Calculations on SnSi3Ge6 (space group Cm) (P = 2 GPa) with PET-OMat-S (machine-learned potential) yield a volume of 23.1 Å³/atom.
Calculations on Li2BF5 (space group I41/amd) with r2SCAN meta-GGA yield a volume of 9.9 Å³/atom.
With MACE-MPA-0 (machine-learned potential), we obtain for the palladium silicide Pd3Si2 (space group R-3m) (-2.4% (0001) biaxial strain) a volume of 14.5 Å³/atom.
Calculations on Zn6SeSTe4 (space group I222) (-2.4% (010) biaxial strain) with r2SCAN meta-GGA yield a volume of 22.9 Å³/atom.
With GFN1-xTB (tight binding), we obtain for zinc blende SiGe a volume of 23.1 Å³/atom.
Calculations on the potassium calcium cadmium telluride K2CaCd2Te4 (space group C2/m) with MACE-MPA-0 (machine-learned potential) yield a volume of 36.5 Å³/atom.
Calculations on GeSi3 (space group I-42d) with DFT-LDA yield a volume of 20.1 Å³/atom.
With r2SCAN meta-GGA, we obtain for the La-Ag-Mg compound La2AgMg (space group Amm2) a volume of 29.3 Å³/atom.
Calculations on the scandium aluminum nitride ScAl2N3 (space group Imm2) with GGA-PBEsol yield a volume of 11.7 Å³/atom.
Calculations on NaInSnF6 (space group P312) with DFT-LDA yield a volume of 16.4 Å³/atom.
Calculations on the titanium nickel germanide TiNiGe (space group P-6m2) with r2SCAN+rVV10 yield a volume of 13.5 Å³/atom.
Calculations on NaK3TiS4 (space group P-43m) with GGA-PBEsol yield a volume of 43.3 Å³/atom.
Calculations on TaGeSi (space group Fdd2) with r2SCAN meta-GGA yield a volume of 15.4 Å³/atom.
With DFT-LDA, we obtain for MgZnSe2 (space group Pmn21) a volume of 24.2 Å³/atom.
With r2SCAN+rVV10, we obtain for Sn2GeSSe5 (space group P3m1) a volume of 24.6 Å³/atom.
With MACE-MPA-0 (machine-learned potential), we obtain for the Rb-K-Au-Bi compound Rb2KAu3Bi2 (space group R-3m) a volume of 34.9 Å³/atom.
Calculations on KCN (space group Pnma) with GGA-PBEsol yield a volume of 38.4 Å³/atom.
With HSE06 hybrid DFT, we obtain for the strontium calcium aluminum arsenide SrCa2Al2As4 (space group C2/m) a volume of 26.6 Å³/atom.
With PET-OMAD-S (machine-learned potential), we obtain for Cs2TlGaCl6 (space group Fm-3m) a volume of 30.5 Å³/atom.
Calculations on the Zr-In-Ga compound ZrIn2Ga (space group P4/mmm) with optB86b-vdW yield a volume of 20.6 Å³/atom.
With r2SCAN meta-GGA, we obtain for Sr2MnO4 (space group I4/mmm) (remark: not the ground state) a volume of 12.8 Å³/atom. Measurements on it find a volume of 12.80 Å³/atom (diffraction).
Calculations on LuO2 (space group C2/m) with r2SCAN meta-GGA yield a volume of 12.1 Å³/atom.
Calculations on AlPd2 (space group I4/mmm) with PET-OMAD-S (machine-learned potential) yield a volume of 14.1 Å³/atom.
Calculations on Pb3La4SiO4 (space group I4mm) with GAM yield a volume of 24.6 Å³/atom.
Calculations on the magnesium zinc selenide MgZn3Se4 (space group R3m) with PET-OMat-S (machine-learned potential) yield a volume of 24.4 Å³/atom.
Calculations on the La-Cu-In compound LaCuIn (space group P63/mmc) with AM05 yield a volume of 23.1 Å³/atom.
With BEEF-vdW, we obtain for ZrNbGe2Sb2 (space group P4mm) a volume of 20.5 Å³/atom.
With r2SCAN meta-GGA, we obtain for the scandium selenide Sc2Se3 (space group P21/m) a volume of 24.8 Å³/atom.
With optB86b-vdW, we obtain for NbSiC (space group P4/nmm) a volume of 12.1 Å³/atom.
Calculations on Ti2S (space group P63/mmc) with DFT-LDA yield a volume of 15.1 Å³/atom. When Ti2S (Pnnm) is measured, the volume is 14.72 Å³/atom (diffraction).
Calculations on PtPdTiZrSi2 (space group I212121) with GGA-PBEsol yield a volume of 17.5 Å³/atom.
Calculations on the iron thallium germanide Fe6TlGe (space group P4/mmm) with MACE-MPA-0 (machine-learned potential) yield a volume of 13.3 Å³/atom.